DFT results

Rh6Hf7 (R-3m, No. 166); PBEsol; V/N 17.2 Å3/atom
brownmillerite In2Sr2O5 (Ima2, No. 46), ε_biax = -0.8% in the (100) plane; SevenNet-l3i5 (machine-learned potential); V/N 16.0 Å3/atom [experiment: unstrained In2Sr2O5 (Ima2): volume = 15.46 Å³/atom (diffraction)]
1T-Nb2CS2, under 0.5 GPa pressure; rev-vdW-DF2; V/N 15.8 Å3/atom [experiment: Nb2CS2 (P-3m1) at ambient pressure: volume = 15.82 Å³/atom (diffraction)]
CoCr3 (Pm-3n, No. 223); PBEsol; V/N 10.9 Å3/atom